Ca2Fe2As3P in #6 by r2SCAN -> V/N 19.6 Å3/atom
HfV2Co in Pmma by r2SCAN -> V/N 14.6 Å3/atom
SrZnTe2 in #62 by r2SCAN -> V/N 34.0 Å3/atom
AgRuO3 in #148 by r2SCAN -> V/N 12.7 Å3/atom
CuIn2GaO5 in #12 by r2SCAN -> V/N 13.0 Å3/atom
K2SiC23N(PF6)F6 in #1 by r²SCAN+rVV10 -> V/N 11.7 Å3/atom
WMo2C3 in #189 by r2SCAN -> V/N 10.4 Å3/atom
Mn2Au2O5 in #10 by r²SCAN+U -> V/N 12.0 Å3/atom
Bi2NiO5 in #19 by r²SCAN+U+rVV10 -> V/N 12.7 Å3/atom
HgCd4S5 in #82 by r²SCAN+rVV10 -> V/N 25.1 Å3/atom
WTeSe in #8 by r²SCAN+rVV10 -> V/N 23.4 Å3/atom
SiS2 in Pna21, no spin by r²SCAN+rVV10 -> V/N 21.5 Å3/atom [experimental value: SiS2 (I-42d): volume 21.34 Å³/atom (diffraction)]